First-principles data

At the r2SCAN+D3(BJ)-ATM level, SrSc2O4 [Pnma] shows a calculated smallest direct gap of 4.017 eV. At the rigid-ion Morse (force field) level, LiNbO3-type SnZnO3 (biaxially strained by +3% in the (11-20) plane) shows an energy relative to the unstrained cell of 19.50 meV/atom and a mean in-plane stress, positive in tension of 9.023 GPa. At the DFT-PBEsol level, PdSeO4 [C2/c, #15] (uniaxially strained by +1.2% along [100]) shows a lattice constant a of 7.863 Å, a lattice constant b of 6.330 Å, a lattice constant c of 7.701 Å, a density of 4.367 g/cm³, a mean distance to the nearest neighbour of 1.733 Å and a shortest distance from O to its first shell of neighbours of 1.680 Å. Measurements on PdSeO4 (C2/c) find a = 8.171, b = 5.286, c = 8.115 Å (single crystal, single-crystal X-ray diffraction, on the paper's own axes). According to DFT-r2SCAN, LiGeNO [R3m, #160] has a mean electron effective mass of 0.29 m_e. According to DFT-r2SCAN, AlZnLiSc [F-43m, #216] has a volume of 16.0 Å³/atom. At the DFT-r2SCAN level, Ga7Sb5As2 [R3m, #160] shows a volume of 27.1 Å³/atom. At the PET-OMAD-S (machine-learned potential) level, V3Cr2W7 [Immm] (+3.6% biaxial strain in the (100) plane) shows an energy relative to the unstrained cell of 39.04 meV/atom and a mean in-plane stress, positive in tension of 11.75 GPa. At the DFT-PBEsol level, AgLiB2O4 [I-4, #82] shows a lowest optical phonon at the zone centre (negative if imaginary) of 133.4 cm⁻¹, a mean electronic relative permittivity of 3.749, a long-wavelength refractive index (mean over directions) of 1.936 and a birefringence (extraordinary less ordinary index) of 0.002. According to DFT-r2SCAN, CoFe2Au6Zr3 [C2/m, #12] (with the lattice vectors of Zr3Ir6Fe2Co) (remark: without LO-TO splitting) has a highest zone-center phonon frequency of 262 cm-1. According to DFT-r2SCAN, Hf3Ba3Sb2P4 [P-1, #2] has a volume of 27.1 Å³/atom. At the DFT-PBEsol level, ordered In0.6Al0.4As0.6P0.4 [R3m, #160] shows a transverse speed of sound in a polycrystal of 2.678 km/s and an elastic Debye temperature of 304.5 K. At the DFT-r2SCAN level, Cs3H2I [P-3m1, #164] shows a lattice constant a of 4.850 Å, a lattice constant c of 11.99 Å, a density of 3.587 g/cm³, a mean distance to the nearest neighbour of 3.370 Å and a mean distance from I to its 6 nearest neighbours of 3.788 Å.